DFT results

GGA-PBEsol run on Ca-Pd-Au-Ga compound CaPdAuGa2 [P4/nmm, tetragonal] finished: E_f = -0.68 eV/atom
LDA run on Zr3TiNb2Sn2Pb [Amm2, orthorhombic] (remark: doubtful: it includes the strain energy of another functional's geometry) finished: E_f = -0.26 eV/atom
r²SCAN run on CSn2Pb [Pmn21] finished: E_f = 0.66 eV/atom
GGA-PBEsol run on Mg5STe3Se [Cm, monoclinic] finished: E_f = -1.00 eV/atom
SevenNet-l3i5 (machine-learned potential) run on Sr-Ir-Co-Pt compound Sr8Ir4Co3Pt [R3m, rhombohedral] finished: E_f = -0.21 eV/atom
GGA-PBEsol run on Ru-Ga compound RuGa2 [Fddd, orthorhombic] finished: E_f = -0.45 eV/atom [experiment: formation enthalpy -123 kJ/mol, or -0.425 eV per atom (give or take 0.017, by direct synthesis calorimetry)]
PET-MAD-S 1.6 (machine-learned potential) run on zirconium rhodium copper silicide ZrRhCuSi2 [I-4m2, tetragonal] finished: E_f = -0.79 eV/atom
HSE run on SrCa2As2P [Amm2, orthorhombic] finished: E_f = -1.19 eV/atom